DFT results

DFT (PBE) run on tetragonal BaZrAu4Al4 in P4mm, pressure: 2 GPa finished: theoretical band gap = 0.0 eV
r²SCAN+rVV10 run on TiCl4 in P2/c finished: theoretical band gap = 2.7 eV
rev-vdW-DF2 run on ZnSe, +1.2% biaxial strain parallel to (001) finished: theoretical band gap = 1.1 eV [experiment: unstrained ZnSe (cubic, F-43m): band gap = 2.8 eV]
hybrid DFT (HSE06) run on hexagonal diamond Si in P63/mmc, under uniaxial strain of +2.4% in the [0001] direction finished: theoretical band gap = 1.1 eV [experiment: unstrained Si (4-layer polytype, P63/mmc): band gap = 1.2 eV (optical transmission)]
PBE0@PBE run on tetragonal ordered Hf0.25Zr0.75O2 in P-4m2 finished: theoretical band gap = 6.9 eV
DFT (LDA) run on orthorhombic ordered Ti0.25Hf0.75O2 in Cmmm finished: theoretical band gap = 2.5 eV
hybrid DFT (HSE06) run on monoclinic Ge4SSe2Te in Pm, under uniaxial strain of +4.5% in the [001] direction, other dimensions fixed finished: theoretical band gap = 1.0 eV
rev-vdW-DF2 run on TiMoTe4 in P-6m2, +1.5% shear strain between [1-100] and [11-20] finished: theoretical band gap = 0.0 eV
DFT (PBEsol) run on orthorhombic MgHg4SSe4 in Imm2 finished: theoretical band gap = 0.0 eV
HSE03 run on orthorhombic LiBiTi2O6 in Pmm2, under uniaxial strain of +2.4% in the [100] direction finished: theoretical band gap = 3.9 eV
DFT (r2SCAN) run on Ge3C in C2/m, +2% biaxial strain in the (010) plane finished: theoretical band gap = 0.0 eV
GFN1-xTB (tight binding) run on ordered W0.5Mo0.5S2, two-dimensional structure, in-plane uniaxial ε = +1.5%, ⊥ shortest lattice translation, other dimensions kept constant finished: theoretical band gap = 1.5 eV
DFT (LDA) run on cubic FePd in Pm-3m, pressure: 3 GPa (remark: not the ground state) finished: theoretical band gap = 0.0 eV
PBEsol0 run on orthorhombic Cs2Pb2Cl3IBr2 in Pmm2, (001) plane strained biaxially by +2%, remaining dimensions unchanged finished: theoretical band gap = 3.0 eV
hybrid DFT (HSE06) run on rhombohedral NaNbO3 in R3m finished: theoretical band gap = 3.8 eV [experiment: NaNbO3 (orthorhombic perovskite, Pbcm): band gap = 3.45 eV]
GW (G0W0@PBE) run on monoclinic ordered Zr0.25Hf0.75O2 in P2/m finished: theoretical band gap = 5.5 eV